formula	space group	case	theory	remark	result	measured
GaAlP2	P-4m2	+3.6% (110) biaxial strain, out-of-plane dimension fixed	LDA	-	hole mass (harmonic mean over directions) 0.239 m_e; energy relative to the unstrained cell 29.71 meV/atom; mean in-plane stress, positive in tension 6.256 GPa	-
NbMo	Pm-3m	-	PBE	without LO-TO splitting	highest zone-center phonon frequency 249 cm-1	-
Sr6SnPbO2	Fm-3m	-	PBE	doubtful: it includes the strain energy of another functional's geometry	energy of mixing from Sr3PbO and Sr3SnO in the Pm-3m structure 0.409 meV/atom	-
AlBP2	P3m1	(11-20) biaxial strain, ε = +1%	r2SCAN	-	mean electron effective mass 0.29 m_e	-
Al3NP2	Imm2	-	PBE	-	hole mass (harmonic mean over directions) 0.508 m_e	-
Ti	P6/mmm	+0.75% shear strain between [11-20] and [0001]	PBEsol	-	density of states within about 0.2 eV of the Fermi level 0.963 states/eV per atom; mean Fermi velocity 2.293 10⁵ m/s; Drude plasma energy (mean over directions) 3.244 eV; resistivity times mean free path, ρλ (mean over directions) 13.94 10⁻¹⁶ Ω m²; energy relative to the unstrained cell 0.162 meV/atom; shear stress 0.419 GPa	unstrained Ti (P63/mmc): plasma energy = 2.52 eV (Drude fit by eye to infrared optical constants)
antifluorite Na2Se	Fm-3m	+1% biaxial strain in the (111) plane	RPBE	-	volume 29 Å³/atom	unstrained Na2Se (Fm-3m): volume = 26.31 Å³/atom (diffraction)
Ba2N	R-3m	-	PET-OMAD-S (machine-learned potential)	-	elastic constant C11 43.42 GPa; elastic constant C12 18.12 GPa; elastic constant C13 0.04 GPa; elastic constant C33 -0.08 GPa; elastic constant C44 -0.05 GPa	-
HfPdSi	Pnma	-	PBEsol	without LO-TO splitting	highest zone-center phonon frequency 369 cm-1	-
chalcopyrite CuAlTe2	-	-	PBEsol	-	shear modulus (Hill average) 25.35 GPa; Young's modulus (Hill average) 66.34 GPa; elastic constant C11 79.78 GPa; elastic constant C12 46.28 GPa; elastic constant C13 47.02 GPa; elastic constant C33 79.03 GPa	-
cubic BAs	-	-	PBE	-	volume 14 Å³/atom	volume = 13.63 Å³/atom (diffraction)
zinc-blende AlP	F-43m	-3% biaxial strain in the (001) plane	HSE06	-	calculated band gap 2.0 eV	unstrained AlP (F-43m): band gap = 2.45 eV (300 K, indirect)